DFT results

crystal  space group  functional  result  experiment
Ba$_{16}$TiOsW$_{6}$O$_{40}$  P1, no. 1  HSE06  computed minimum direct energy gap 2.04 eV; computed energy gap including spin-orbit interaction 1.89 eV; calculated density 7.02 g/cc; formation energy with respect to competing phases 10 meV per atom  -
scandium titanium oxide (Sc$_{2}$TiO$_{5}$)  Pnma, no. 62  HSE06  computed minimum direct energy gap 4.95 eV; calculated density 4.08 g/cc; formation energy with respect to competing phases 64 meV per atom  -
MgAl2SiN4  Pmn21  HSE06  computed minimum direct energy gap 5.80 eV  -
Ruddlesden–Popper gadolinium titanium oxysulfide  -  HSE06  computed minimum direct energy gap 1.97 eV  band gap 1.88 eV (powder, diffuse reflectance edge)
NaAlGeO$_{4}$  Pna2$_{1}$, no. 33  HSE06  computed minimum direct energy gap 5.78 eV; computed energy gap including spin-orbit interaction 5.78 eV  -
HgCdTi2O6  R3  HSE06  computed minimum direct energy gap 3.67 eV; calculated density 6.97 g/cc; formation energy with respect to competing phases 34 meV per atom  -
barium strontium oxide (BaSr$_{4}$O$_{5}$)  R$\bar{3}$m, no. 166  HSE06  computed minimum direct energy gap 4.39 eV  -
AsTe$_{2}$  C2, no. 5  HSE06  computed minimum direct energy gap 0.68 eV  -
Al2Ga2TcRe3Si4  P4mm  HSE06  computed minimum direct energy gap 1.13 eV; computed energy gap including spin-orbit interaction 0.74 eV  -
KGeNbO$_{5}$  P$\bar{1}$, no. 2  HSE06  computed minimum direct energy gap 4.76 eV  -
tin vanadium oxide (SnV$_{4}$O$_{12}$)  R$\bar{3}$, no. 148  HSE06  computed minimum direct energy gap 3.35 eV; computed energy gap including spin-orbit interaction 3.30 eV  -
Ba$_{2}$YNbO$_{6}$ (BYNO)  Fm$\bar{3}$m, no. 225  HSE06  computed minimum direct energy gap 4.50 eV  band gap 3.8 eV (powder, diffuse reflectance)
Na$_{2}$Ti$_{4}$O$_{9}$ (sodium tetratitanate)  P$\bar{3}$c1, no. 165  r2SCAN  computed minimum direct energy gap 3.58 eV  -
copper tantalum fluoride (CuTaF$_{6}$)  R$\bar{3}$, no. 148  HSE06  computed minimum direct energy gap 2.85 eV  -
calcium niobium selenide (CaNb$_{2}$Se$_{4}$)  Pbcm, no. 57  HSE06  computed minimum direct energy gap 1.19 eV; computed energy gap including spin-orbit interaction 1.01 eV  -
lutetium silver vanadium oxide (LuAgV$_{2}$O$_{7}$)  C2, no. 5  HSE06  computed minimum direct energy gap 4.00 eV; calculated density 5.08 g/cc; formation energy with respect to competing phases 10 meV per atom  -